Computed values

MgTi2Ir3 (No. 123); SevenNet-l3i5 (machine-learned potential); bulk modulus: 186 GPa
WMoIrCo (No. 47), +2.4% biaxial strain in the (001) plane; DFT-HSE06; average volume per atom: 14.1 Å^3/atom
ordered In0.2Al0.8P (No. 44), +4.5% shear strain between [100] and [001]; MACE-MPA-0 (machine-learned potential); strain energy Es: 7.857 meV per atom; shear stress τ: 2.559 GPa
perovskite SrGeO3, at 10 GPa; AFQMC; average volume per atom: 10.5 Å^3/atom [experiment: SrGeO3 (C2/c) at ambient pressure: volume 15.91 Å³/atom (293 K, diffraction)]